hexagonal N3NbTa2 in P-62m, (10-10) slab, 9.0 Å film by PBE → vacuum work function 4.73 eV
zinc-blende aluminum arsenide in F-43m, (110) slab, 16.2 Å film by PBE+D4 → electron affinity (EA) 4.35 eV; vs experimental value: AlAs (F-43m): electron affinity = 3.5 eV (300 K)
orthorhombic ordered SnS0.5Se0.5 in Amm2, sheet, 1 layer by rev-vdW-DF2 → mean distance to the closest neighbouring atom 2.645 Å, z_max − z_min of the atomic positions 2.815 Å, unit-cell parameter a 4.208 Å
cubic MnZn in Pm-3m, (110) slab, 10.4 Å film by PBEsol → vacuum work function 4.75 eV
In4P3Sb in I-42m by HSE06@PBE → calculated width of the largest electronic gap close to EF 0.870 eV, calculated E_gap (HOMO-LUMO) 0.870 eV
rhombohedral C2CaO6Sr in R-3 by PBEsol → V/N 13.2 A^3/atom; vs experimental value: C2CaO6Sr (Pmc21): volume = 12.24 Å³/atom (diffraction)
tetragonal MgS2SeZn2 in I-4m2, (100) slab, 8.0 Å film by HSE06@PBE → IP 6.73 eV
orthorhombic ordered Si0.5Sn0.5 in Amm2, (010) slab, 15.0 Å film, hydrogen-capped by r2SCAN+D3(BJ) → IP 4.14 eV
tetragonal Au2InSbSn2 in P-4m2, neutral Vac_Sb, 24-atom cell, from the pure elements by PET-MAD-S 1.6 (machine-learned potential) → defect formation energy 0.19 eV
CoNiSi4 in Pmmn, neutral Ni vacancy, 24-atom cell by PBEsol → electronic density of states near the Fermi level (within about 0.4 eV) 0.242 states/eV per atom
WMoSTe3 in P3m1, V substituting for Mo, 1 in 4 by vdW-DF-cx (remark: doubtful: it includes the strain energy of another functional's geometry) → substitution energy -0.01 eV
4H-SiC in P63mc, (10-10) surface, 8.0 Å film, hydrogen-capped by PBEsol → surface energy referenced to the bulk and molecular H2 -0.006 J m-2
3R-MoSe2 in R3m by CHGNet 0.3.0+D3(BJ) (machine-learned potential) → V/N 19.8 A^3/atom
orthorhombic Al2Mg in Cmmm, (010) slab, 6.3 Å film by LDA (remark: doubtful: it includes the strain energy of another functional's geometry) → surface energy σ 0.96 J m-2
rhombohedral Na2NbO6Ta in R3 by WC → V/N 11.9 A^3/atom
hexagonal N2NbTi in P-6m2 by PBE (remark: without LO-TO splitting) → highest-frequency Γ mode without LO–TO splitting 660 cm⁻¹